crystal & space group & case & method & remark & result & observed \\
\hline
HgZnTe$_2$ & P$\bar{4}$m2 & - & MACE-MPA-0 (machine-learned potential) & without LO-TO splitting & top zone-centre optical mode 163 cm-1 & - \\
GeSi9 & R3m & - & DFT-HSE06 & - & calculated min. direct gap 2.082 eV; reciprocal of the direction-averaged inverse hole effective mass 0.213 m0 & - \\
Rb$_2$NaInF$_6$ & I4/m & - & revPBE0 & doubtful & softest optical mode frequency at q = 0 (negative if unstable) 25.66 cm-1 & - \\
SnGe$_5$C$_2$ & R3m & - & GFN1-xTB (tight binding) & - & average volume per atom 19.4 Å³ per atom & - \\
LaAsO4 & I41/amd & - & MS0 & - & calculated VBM–CBM gap 4.57 eV & - \\
GaBNAs & Amm2 & - & rev-vdW-DF2 & - & bulk modulus B$_0$ 85 GPa & - \\
Ti$_2$WC$_2$Si & P6$_3$mc & - & PET-OMAD-S (machine-learned potential) & - & Voigt–Reuss–Hill shear modulus 120.1 GPa; E$_{Hill}$ 301.1 GPa; stiffness matrix element C11 322.3 GPa; stiffness matrix element C12 108.1 GPa; stiffness matrix element C13 163.7 GPa; stiffness matrix element C33 328.5 GPa & - \\
RbMg$_4$P$_2$As & P4/mmm & - & DFT-PBEsol & - & average volume per atom 24.6 Å³ per atom & - \\
Zr$_3$Co$_4$Ge$_4$ & Immm & -1.6% biaxial strain in the (001) plane & DFT-PBEsol & - & average volume per atom 14.2 Å³ per atom & - \\
hexagonal mercury monoxide & - & +4.5% biaxial strain in the (11-20) plane & HSE12s & - & calculated VBM–CBM gap 2.81 eV & unstrained HgO (Pnma): band gap 2.2 eV (at an unstated temperature) \\
Y$_2$S & P6$_3$mc & - & DFT-r2SCAN & - & calculated VBM–CBM gap 0.00 eV & - \\
Ta2Se5 & C2/m & - & MS-PBEl & - & ΔE$_f$ -0.36 eV/atom & - \\
TaNi & P4/mmm & on the lattice of TaPt & r2SCAN+SOC & - & DOS within ~0.2 eV of E$_F$ 0.908 states/eV per atom; maximum local spin moment 0.278 Bohr magnetons; magnitude of the largest atomic orbital magnetic moment 0.026 Bohr magnetons & - \\
wurtzite magnesium selenide & - & +1.2% biaxial strain in the (11-20) plane & DFT-PBEsol & without LO-TO splitting & top zone-centre optical mode 287 cm-1 & - \\
InGa2Al3N6 & P3m1 & - & r2SCAN+SOC & - & average volume per atom 11.5 Å³ per atom & - \\
MgTlP & P4/nmm & - & PET-OMAD-S (machine-learned potential) & doubtful: the cell is unstable against strain in DFT & stiffness matrix element C11 65.90 GPa; stiffness matrix element C12 28.08 GPa; stiffness matrix element C13 33.47 GPa; stiffness matrix element C33 44.35 GPa; stiffness matrix element C44 -9.52 GPa & - \\
Au$_4$In$_2$SnBi$_3$Sb$_2$ & I$\bar{4}$2m & - & DFT-r2SCAN & - & DOS within ~0.4 eV of E$_F$ 0.411 states/eV per atom; maximum zone-centre vibrational frequency of the computational cell 137.9 cm-1; mixing enthalpy with respect to P$\bar{4}$m2 Au$_2$InSn$_2$Sb and P$\bar{4}$m2 Au$_2$InBi$_2$Sb -4.054 meV/atom & - \\
Ti3Ga & I4/mmm & - & DFT-r2SCAN & - & average volume per atom 16.2 Å³ per atom & Ti3Ga (P63/mmc): volume 16.54 Å³/atom (diffraction) \\
Ca$_2$S$_5$O & C2 & - & Hartree-Fock & doubtful: the cell and its end members may not have kept one structure & mixing enthalpy with respect to Aea2 CaO$_3$ and Aea2 CaS$_3$ 25.15 meV/atom & - \\
Cu5Ga & Cmmm & +2% biaxial strain in the (001) plane, other dimensions held & DFT-r2SCAN & - & softest optical mode frequency at q = 0 (negative if unstable) 125.8 cm-1 & - \\
Ti$_3$GeTe$_8$ & P2 & - & DFT-HSE06 & - & calculated VBM–CBM gap 0.00 eV & - \\
NbPdGe & P6$_3$/mmc & - & DFT-PBEsol & - & ΔE$_f$ -0.43 eV/atom & - \\
Mo$_2$Ga$_2$C & P6$_3$/mmc & - & PET-OMAD-S (machine-learned potential) & without LO-TO splitting & top zone-centre optical mode 641 cm-1 & - \\
C3A & I4/mmm & at 6 GPa & DFT-HSE06 & - & calculated min. direct gap 4.409 eV & - \\